compound, space group, case, theory, remark, result, experimental value
PtIrTe3, "R-3m, No. 166", -, r²SCAN+rVV10, -, average volume per atom 23.7 Å³ per atom, -
Ta2As4O11, P-1, -, G0W0 with spin-orbit coupling, -, calculated band-gap energy 5.17 eV, -
InNbO3, "R-3, No. 148", -, HSE06, -, calculated minimum direct band gap 2.75 eV; calculated band gap including spin-orbit coupling 2.23 eV; crystal density 4.46 g/cc; decomposition energy ΔEd (compound minus competing phases) 53 meV atom⁻¹, -
Zr2FeGe2, "C2/m, No. 12", -, r2SCAN, -, maximum local moment m_max 2.23 Bohr magnetons; volume magnetization μ0M 0.00 T; absolute DOS spin polarization at EF 0.00 %; FM stabilisation energy against the most favourable competing order -50 meV per magnetic atom, -
GdFe5Si3, P4/mmm, -, r2SCAN, -, magnetization M 0.53 μ_B/atom, -
Ba2CuUO6, I4/m, -, r²SCAN+U, -, formation energy -2.92 eV atom⁻¹, -
Au2TeS, "Cm, No. 8", -, r²SCAN+D4, -, shear elastic modulus 12 GPa; tensile modulus 31 GPa, -
orthorhombic barium hydride, -, -, HSE06, -, calculated band-gap energy 3.83 eV, -
WTeSe, "P-3m1, No. 164", -, r²SCAN's bands fitted to HSE06's (with spin-orbit coupling), -, "energy gap Eg of the band structure used, at the HSE06+SOC level 1.09 eV", -
AgInSiS4, I-4, -, "r²SCAN, of the electrons alone, at long wavelengths", -, optical anisotropy Δn 0.011; optical index n 2.343, -
BiCrO4F, C2/m, -, r²SCAN+U, -, calculated minimum direct band gap 2.68 eV, -
Tm2Ni2Sn, "P4/mbm, No. 127", -, r2SCAN, -, crystal density 10.18 g/cc; decomposition energy ΔEd (compound minus competing phases) 18 meV atom⁻¹; DOS at the Fermi level 0.54 per eV per atom, -
Zr2Nb2C3, "R-3m, No. 166", -, r²SCAN+rVV10, -, bandwidth of hyperbolic dispersion 0.00 eV; chroma 4; lightness in CIE L*a*b* colour space 74; color coordinate a* 0.00; CIE b* 4; lowest plasma energy ħω_p over all polarisations 3.51 eV, -
Ag2BeSiTe4, I-4, -, r²SCAN+rVV10, -, average volume per atom 27.6 Å³ per atom, -
Pb4SiS6, "Cc, No. 9", -, "a photodiode's simulation (drift-diffusion, with HSE06's gap and AMSET on r²SCAN's bands)", -, photodiode 3 dB bandwidth 7.36 GHz; bandwidth-efficiency product 7.36 GHz; photodiode saturation current density 1939.0 A/cm², -
NaGaTeSe, I212121, -, G₀W₀@r²SCAN (with r²SCAN's spin-orbit coupling added), -, calculated direct QP gap (G₀W₀+SOC) 3.02 eV; calculated difference between the direct and fundamental band gaps (G0W0+SOC) 0.00 eV, -
Ba4SbAsO, "I4mm, No. 107", -, r²SCAN+rVV10, -, "r2SCAN-BTE κl ∥ a at room temperature 0.92 W m⁻¹ K⁻¹; r2SCAN lattice thermal conductivity κL in the b direction at room temperature from the phonon Boltzmann equation 0.92 W m⁻¹ K⁻¹; κL along c at room temperature (r2SCAN-BTE) 0.63 W m⁻¹ K⁻¹; r2SCAN BTE mean free path Λ50 at 50% thermal conductivity accumulation at room temperature 10.8 nm; Tr(κL)/3 of the isotopically pure material at room temperature (BTE, r2SCAN functional) 0.83 W m⁻¹ K⁻¹; proportion of heat-carrying phonon scattering due to four-phonon interactions in an r2SCAN BTE calculation at room temperature 17.8 %", -
Heusler ErAu2In, -, "wavelength: 350, thickness: 10", PBEsol, -, "lowest plasma energy ħω_p over all polarisations 6.52 eV; ωp,mid/ωp,max (principal values) 1; spectral reflectance at 350 nm 34 %; localised surface plasmon Q factor (−ε1/ε2) for 350 nm light 0.00; lightness in CIE L*a*b* colour space 89; color coordinate a* -3", -
Zr6MnZn5, "Immm, No. 71", -, r2SCAN, -, average volume per atom 18.0 Å³ per atom, -
calcium nitride, "R-3c, No. 167", -, HSE06, -, calculated band-gap energy 1.71 eV, "Ca3N2 (α, anti-bixbyite, Ia-3): band gap 1.55 eV"
Dy5As4S, I4/m, -, r2SCAN, -, average volume per atom 23.7 Å³ per atom, -
Cu2HgSnTeS3, "Cm, No. 8", -, r²SCAN+rVV10, -, hardening of the highest Raman-active phonon for 1% linear compression 14.9 cm-1, -
α-aluminium oxide, "R-3c, No. 167", -, HSE06, -, "lattice thermal conductivity along the a axis at room temperature from the Boltzmann transport equation with HSE06 34.53 W m⁻¹ K⁻¹; HSE06-BTE κl ∥ b at room temperature 34.53 W m⁻¹ K⁻¹; HSE06 κph(300 K) along the crystallographic c axis from the Peierls–Boltzmann equation 38.11 W m⁻¹ K⁻¹; thermal-conductivity-weighted median phonon mean free path at room temperature from HSE06 BTE calculations 49.0 nm; average isotopically pure lattice thermal conductivity at room temperature (BTE, HSE06) 35.77 W m⁻¹ K⁻¹; fraction of the scattering of heat-carrying phonons arising from four-phonon (4ph) processes in an HSE06 Boltzmann transport calculation at room temperature 3.1 %", "thermal conductivity 31.2 W/(m K) (corundum, in the basal plane, 298 K), thermal conductivity 35 W/(m K) (α (sapphire), single crystal, along c)"
W3CoB3, "Cmcm, No. 63", -, r2SCAN, -, "ξ0 (clean limit, r2SCAN) 1782 nm; defect-free London length λL with the r2SCAN functional 74 nm; r2SCAN product λ⟨ω²⟩ of EPC constant and mean square phonon frequency 478 meV²; logarithmically averaged phonon energy ħω_log 26.5 meV", -
CaMnSe2, "P-4m2, No. 115", -, r²SCAN+DMFT at 600 K with no U on the anions, -, "photon energy at which an insulator's DMFT absorption coefficient reaches 5 μm⁻¹ 3.0 eV; α_sol (200 nm film, DMFT) 11.8 %; α_DMFT(λ = 633 nm) 0.0 per μm; reflectivity at 633 nm (DMFT) 15 %; paramagnetic band gap in the DMFT optical calculation 2.3 eV", -
rhombohedral BFO, "R3c, No. 161", -, HSE06, with a line 73% as strong at 76 cm⁻¹, HSE06 Raman shift of the most intense line 155 cm-1, -
SrGaSn, "P63/mmc, No. 194", -, "Ziman's formula (on r²SCAN's electron-phonon coupling, with PBEsol's spin-orbit correction)", -, "phonon-limited TCR at room temperature (r2SCAN, including any SOC correction) 0.345 % per K", -
Li2US3, C2/m, -, r2SCAN, -, R(58.4 nm) from TDDFT 5.2 %; R(30.4 nm) from TDDFT 0.35 %; attenuation length at a wavelength of 58.4 nm from time-dependent DFT 19.6 nm; attenuation length at a wavelength of 30.4 nm from time-dependent DFT 50.9 nm, -
CaDy2S4, "I-42d, No. 122", -, HSE06, -, static dielectric constant ε0 20.8, -
Mo2BeB, Amm2, -, r2SCAN, -, "α²F-weighted log-average phonon energy from r2SCAN 29.3 meV; defect-free London length λL with the r2SCAN functional 43 nm; ξ0 (clean limit, r2SCAN) 383 nm; relative width of the superconducting gap distribution on the Fermi surface (r2SCAN functional) 27 %; r2SCAN product λ⟨ω²⟩ of EPC constant and mean square phonon frequency 667 meV²", -
Hf3Co8Ga, R3m, -, r²SCAN+DMFT at 600 K with a fixed double counting, with mostly assumed scattering, paramagnetic DMFT electronic thermal conductivity at 600 K 15.2 W m⁻¹ K⁻¹, -
FeNb3S6, P6322, -, r2SCAN, -, average volume per atom 17.9 Å³ per atom, volume 17.53 Å³/atom (diffraction)